Computed values

* TiSe₂ [P3̄m1, No. 164]: DFT (PBE) mass per unit volume 4.68 g/cm^3, atomization energy per atom 4.63 eV/atom, N(E_F) 0.30 per eV per atom; vs expt.: density 5.26 g/cm³ (hexagonal), cohesive energy 4.49 eV per atom (heats of formation)
* V₂Cr₂N₅ [I4/mmm, No. 139]: r2SCAN meta-GGA theoretical band-gap energy 0.00 eV
* Ag₃Tl₂NaS₃ [P6₃/mmc, No. 194]: r2SCAN+rVV10 mass per unit volume 7.06 g/cm^3, E_compound − E_competing phases 25 meV per atom, atomization energy per atom 3.14 eV/atom
* K₂SiN₂ [Ibam, No. 72]: HSE06 hybrid DFT volume 16.7 Å3/atom
* ordered CuBSe₀.₅S₁.₅ [Pmn2₁, No. 31]: DFT (PBE) magnetic moment 0.00 μB per atom
* CuBaGe₂O₆ [Ama2, No. 40]: r2SCAN meta-GGA maximum local magnetic moment 0.68 Bohr magnetons, saturation magnetisation μ_0M_s 0.00 T, min(E_non-FM) − E_FM -11 meV per magnetic atom
* Os₅Zr₄Si₃ [Amm2, No. 38]: DFT (PBE) magnetic moment 0.00 μB per atom
* Ti2Ta3C4S [P-3m1]: r2SCAN+rVV10 mass per unit volume 9.76 g/cm^3, E_compound − E_competing phases 75 meV per atom, atomization energy per atom 7.82 eV/atom, N(E_F) 0.24 per eV per atom
* RuFe₂Ba₃O₉ [R3m, No. 160]: r2SCAN meta-GGA mass per unit volume 6.33 g/cm^3, E_compound − E_competing phases 6 meV per atom, atomization energy per atom 5.36 eV/atom
* Zr₃Si₂O₄ [I4/mmm, No. 139]: DFT (PBE) mass per unit volume 5.25 g/cm^3, E_compound − E_competing phases 194 meV per atom, atomization energy per atom 6.77 eV/atom, N(E_F) 0.38 per eV per atom
* Sc₃Y [P6₃/mmc, No. 194]: DFT (PBE) magnetic moment 0.00 μB per atom
* TcCeSi₂ [P2₁/m, No. 11]: DFT (PBE) magnetic moment 0.12 μB per atom
* Be₂Pd [P6₃/mmc, No. 194]: r2SCAN meta-GGA shear modulus 71 GPa, Young's modulus E 186 GPa
* NpB2 [P6/mmm]: r2SCAN meta-GGA ΔE_f -0.55 eV/atom
* HfPbF₆ [R3̄m, No. 166]: HSE06 hybrid DFT magnetic moment 0.00 μB per atom
* PbAgF₆ [P4₂/m, No. 84]: r2SCAN meta-GGA magnetic moment 0.12 μB per atom
* NHCl [Cm]: r2SCAN+rVV10 theoretical smallest direct band-gap energy E_g,dir 3.07 eV
* WCuBa₂O₆ [I4/mmm, No. 139]: r2SCAN meta-GGA volume 13.5 Å3/atom; vs expt.: WCuBa2O6 (I4/m): volume 13.37 Å³/atom (diffraction)
* Fe₂YBaO₆ [Pc, No. 7]: r2SCAN meta-GGA volume 11.9 Å3/atom
* Sn₅GaMn₆Tm [P6̄m2, No. 187]: r2SCAN meta-GGA (remark: 4f moments left out) maximum local magnetic moment 3.61 Bohr magnetons, saturation magnetisation μ_0M_s 0.00 T, Fermi-level spin polarization magnitude 0.0 %, min(E_non-FM) − E_FM -4 meV per magnetic atom
* GaLaN₂ [P2₁/c, No. 14]: DFT (PBE) theoretical band-gap energy 2.38 eV
* MoOCl₄ [I4, No. 79]: r2SCAN+rVV10 mass per unit volume 3.06 g/cm^3, E_compound − E_competing phases -40 meV per atom, atomization energy per atom 3.67 eV/atom
* CrTlCl₃ [Pnma, No. 62]: r2SCAN+rVV10 ΔE_f -1.36 eV/atom
* ordered Sr₀.₅Ca₀.₅Cu₂S₂ [P2/m, No. 10]: HSE06 hybrid DFT theoretical smallest direct band-gap energy E_g,dir 2.30 eV